tetragonal spinel LiZnNbO₄, +1% biaxial strain parallel to (100) / PBEsol / volume 11.1 Å³ per atom [experiment: unstrained LiZnNbO4 (P4122): volume = 11.07 Å³/atom (293 K, diffraction)]
CdMgC2S6 (R-3) / PBE / hole mass (harmonic mean over directions) 1.086 m_e
Rb2PtSi2 (P-3m1) / PBE / volume 41.9 Å³ per atom
TiBiAl2O6 (P4/mmm) / PBEsol / density of states within about 0.2 eV of the Fermi level 0.280 states/eV per atom / spin polarisation near the Fermi level 99.82 % / largest spin moment on one atom 0.984 μB
Al₄Se₃S (P3m1), +2.4% biaxial strain parallel to (0001) / r2SCAN+rVV10 / mean electron mass 0.46 electron masses
lithium indium telluride LiInTe₂ (R3m), ε_biax = +2% in the (0001) plane, all other strains zero / PBE (remark: doubtful: it includes the strain energy of another functional's geometry) / energy relative to the unstrained cell -6.194 meV/atom
Al₄P₃As (Pmm2) / PET-OMat-S (machine-learned potential) / energy relative to the Amm2 order -0.955 meV/atom
CaFeSi2O6 (C2/c), -2.25% uniaxial strain along [001], other dimensions held / PBEsol / net moment 0.40 μB per atom
intermetallic LiAg₂Al₂ (P4/nmm) / PBEsol / density 4.968 g/cm³ / mean distance to the nearest neighbour 2.647 Å / lattice constant a 3.885 Å / lattice constant c 12.25 Å / mean distance from the Ag site to its first shell of neighbours 2.732 Å
PtNi₃Ge₂Si₂ (Pm) / LDA (remark: doubtful: it includes the strain energy of another functional's geometry) / energy of formation -0.52 eV per atom
strontium hafnium tin oxide Sr₂HfSnO₆ (I4/m) / revTPSS / mean electron mass 0.37 electron masses
Ti₄Mo₂BN (P3̄m1) / PBE / energy of formation -0.43 eV per atom
indium gallium aluminum phosphide InGaAlP₃ (P3m1) / PET-OMAD-S (machine-learned potential) / bulk modulus 74 GPa
indium sulfide InS, freestanding sheet, in-plane strain: +2.4%, biaxial / revTPSS / electron affinity 4.65 eV
Y₂NBr₃ (Ibam), at a pressure of 3 GPa / PBEsol / hole mass (harmonic mean over directions) 0.592 m_e
PdAuSn8 (C222) / SevenNet-0 (machine-learned potential) / bulk modulus 49 GPa
Cd₂BeSeTe₂ (P3m1) / PBE / lowest optical phonon at the zone centre (negative if imaginary) 28.13 cm⁻¹
zirconium tungsten oxide ZrWO₅ (I4mm) / PET-MAD-S 1.6 (machine-learned potential) (remark: without LO-TO splitting) / top optical phonon 1031 cm⁻¹
AgBF₄ (Cmcm) / LDA (remark: doubtful) / hole mass (harmonic mean over directions) 4.282 m_e
indium aluminum nitride In₂AlN₃ (P3m1), -2% biaxial strain parallel to (0001) / PBEsol+D3 / volume 13.5 Å³ per atom
Ge₅Si₉ (R3m) / GFN1-xTB (tight binding) / hole mass (harmonic mean over directions) 0.218 m_e
matlockite-type SrFCl (P4/nmm), +1.2% biaxial strain parallel to (001) / PET-MAD-S 1.6 (machine-learned potential) / energy relative to the unstrained cell 1.285 meV/atom / mean in-plane stress, positive in tension 0.843 GPa
GeSn₃S₇Te (R3m) / SevenNet-0 (machine-learned potential) / bulk modulus 34 GPa
TiSiO₄ (P6₃mc), with the lattice vectors of SnSiO₄ / r2SCAN / mean electron mass 3.31 electron masses